Q: What does HSE06 give for orthorhombic Ag3PS4 [No. 31] (biaxially strained by +0.5% in the (100) plane)?
A: The calculated smallest direct gap is 2.254 eV.
Experimentally, unstrained Ag3PS4 (Pmn21) has a band gap of 2.43 eV (powder, diffuse reflectance).

Task: estimate the HISS result for trigonal Ge12Si3Sn [No. 156].
Answer: calculated smallest direct gap 0.550 eV and m_h* (harmonic average over directions) 0.182 m0

Q: What does HSE06+D3(BJ) give for triclinic AsAuSe4 [No. 2]?
A: The calculated band-gap energy is 1.38 eV.

Task: estimate the HSE06 result for trigonal RbSTl [No. 156].
Answer: calculated band-gap energy 2.15 eV

Task: estimate the WC result for orthorhombic NbTa4V2 [No. 65].
Answer: average DOS within approximately ±0.4 eV of the Fermi level 1.022 states/eV per atom

Task: estimate the TASK result for Ga3PAs2 [I-4m2] (+2.4% biaxial strain in the (001) plane).
Answer: calculated smallest direct gap 1.689 eV

Q: What does vdW-DF3-opt2 give for tetragonal BaMg2Sr [No. 123]?
A: The average volume per atom is 37.7 A^3/atom.

Task: estimate the HSEsol result for hexagonal BIr [No. 187].
Answer: average volume per atom 10.5 A^3/atom

Task: estimate the r²SCAN result for Ba3Si5 [P-62m].
Answer: 300 K lattice-scattering resistivity in the basal plane 108.0 micro-ohm cm, c-axis electron-phonon resistivity at 300 K 157.0 micro-ohm cm and conduction-electron mean free path at 300 K 4.004 nm

Q: What does OFR2 give for tetragonal Al4GaRhSc [No. 123]?
A: The average volume per atom is 16.6 A^3/atom.

Task: estimate the r²SCAN result for Mg2CdZnO4 [I-42m] (+2.4% biaxial strain in the (001) plane).
Answer: strain component in the direction normal to (001) -4.115 %

Q: What does r2SCAN+D3(BJ) give for trigonal Be2CdTe4Zn [No. 156]?
A: The formation enthalpy is -0.42 eV per atom.